Task: estimate the PBEsol result for a neutral Mg-on-Ga antisite in rhombohedral AlGa3Mg2O8 [R3m, rhombohedral] (28-atom supercell).
Answer: net spin magnetization integrated over the cell 1 μB and largest atomic spin magnetic moment 0.202 μB

Task: estimate the r²SCAN result for rhombohedral F6RaRh [R-3m, rhombohedral].
Answer: net magnetization 0.12 μB per atom

Task: estimate the r²SCAN result for the (0 0 1) facet of monoclinic NdS6Y3 [P21/m, monoclinic] (10.6 Å thick film).
Answer: net magnetization 0.30 μB per atom

Q: What does r²SCAN give for an In substitutional on Sb in hexagonal CuSb2Zr6 [P-62m, hexagonal] (x_In = 25%)?
A: The lattice parameter a is 7.777 Å, the unit-cell edge length c is 3.730 Å, the average nearest-neighbor distance at the 9-coordinate dopant site is 3.022 Å and the relative change in mean atomic volume is 0.303 %.

Q: What does HISS give for the (1 0 0) facet of orthorhombic Pb3SeSn2Te4 [Imm2, orthorhombic] (8.9 Å thick film)?
A: The calculated electronic band gap is 1.06 eV.

Task: estimate the r2SCAN+SOC result for Al substituting for Sn (site 2 of 4) in Au6CuInSn8 [P-3m1] (1 in 24) (remark: doubtful).
Answer: density of states N(E) averaged over approximately EF ± 0.4 eV 0.333 states/eV per atom

Q: What does HSE06 give for a slab model of the (100) surface of Pb2Pd (about 14 Å thick, with indium in place of the outermost lead)?
A: The calculated electronic band gap is 0.00 eV.

Q: What does PBEsol give for CsZnInCl6 [P312] (remark: doubtful)?
A: The hole conductivity effective mass (directional harmonic mean) is 2.976 m0.

Task: estimate the PET-OMat-S (machine-learned potential) result for Ru2Co5Cu5 [P3m1].
Answer: isotropic shear modulus μ (Hill approximation) 76.27 GPa, VRH Young's modulus 199.5 GPa, elastic stiffness constant C11 299.0 GPa, elastic stiffness constant C12 135.1 GPa, elastic stiffness constant C13 100.1 GPa and elastic stiffness constant C33 289.4 GPa

Task: estimate the PET-OMAD-S+D3(BJ) (machine-learned potential) result for Cs2CuAuBr6 [I4/mmm].
Answer: formation energy from the elements -1.15 eV per atom

Task: estimate the TM result for a Ta substitutional on Ca (site 2 of 2) in orthorhombic CaPd3Si2 [Imm2, orthorhombic] (substituted fraction x = 1/6).
Answer: density of states N(E) averaged over approximately EF ± 0.4 eV 0.448 states/eV per atom

Q: What does HSE06 give for monoclinic CuO4Se [C2/c, monoclinic]?
A: The calculated maximum bandgap in the neighbourhood of the Fermi energy is 3.895 eV, the calculated HOMO-LUMO gap is 3.895 eV and the largest atomic spin magnetic moment is 0.771 μB.
When CuO4Se (Pnma) is measured, the ordered moment is 0.9 μB (for Cu, give or take 0.1, at 7.2 K, by neutron diffraction, on a powder).

Task: estimate the HSE06 result for BaSr4Ca [Amm2].
Answer: bulk elastic modulus 11 GPa

Task: estimate the PBEsol result for a Hf substitutional on Pu in tetragonal PuRu2Si2 [I4/mmm, tetragonal] (substituted fraction x = 1/5).
Answer: substitution energy E_sub 0.11 eV

Q: What does r2SCAN+SOC give for monoclinic Ag18Ca9Cd2Ga16 [C2/m, monoclinic] (widely separated impurity pair)?
A: The density of states N(E) averaged over approximately EF ± 0.4 eV is 0.459 states/eV per atom.

Q: What does LDA give for a Sn substitutional on vanadium in a sheet of Te4V (substituted fraction x = 1/4)?
A: The work function Φ is 5.44 eV.

Task: estimate the MACE-MPA-0+D3(BJ) (machine-learned potential) result for a neutral O vacancy (site 5 of 6) in orthorhombic Hf3O8Zr [Amm2, orthorhombic] (24-atom cell, chemical potentials of the pure elements).
Answer: defect formation energy 5.90 eV

Task: estimate the r²SCAN result for a Nb substitutional on Hf in tetragonal Cu4HfSc5 [P4/mmm, tetragonal] (substituted fraction x = 1/4).
Answer: lattice parameter a 3.205 Å, unit-cell edge length c 17.58 Å, average nearest-neighbor distance at the 12-coordinate dopant site 3.170 Å and relative change in mean atomic volume -0.845 %

Task: estimate the HSE06 result for tetragonal NiRuSn2Ta2 [I-42d, tetragonal].
Answer: calculated electronic band gap 0.64 eV

Q: What does PBEsol give for the (100) surface of BaRhIrSn2 [I-4m2] (6.7 Å film)?
A: The work function Φ is 3.47 eV.

Task: estimate the HISS result for the (1 0 1) facet of tetragonal TiZn3Zr2 [P4/mmm, tetragonal] (12.2 Å thick film).
Answer: density of states N(E) averaged over approximately EF ± 0.2 eV 0.585 states/eV per atom

Task: estimate the HSE06 result for a Po substitutional on S in orthorhombic Mg2OS [Pmmn, orthorhombic] (substituted fraction x = 1/8).
Answer: calculated maximum bandgap in the neighbourhood of the Fermi energy 3.779 eV and calculated HOMO-LUMO gap 3.779 eV

Task: estimate the HSE06 result for D019 Co3W [P63/mmc, hexagonal].
Answer: density of states N(E) averaged over approximately EF ± 0.4 eV 0.354 states/eV per atom, spin polarization P close to the Fermi level 12.48 % and largest atomic spin magnetic moment 1.108 μB

Q: What does r²SCAN give for the (0 0 1) facet of orthorhombic Co4Ni [Immm, orthorhombic] (18.3 Å thick film) (remark: doubtful: it includes the strain energy of another functional's geometry)?
A: The surface energy is 2.68 J/m^2.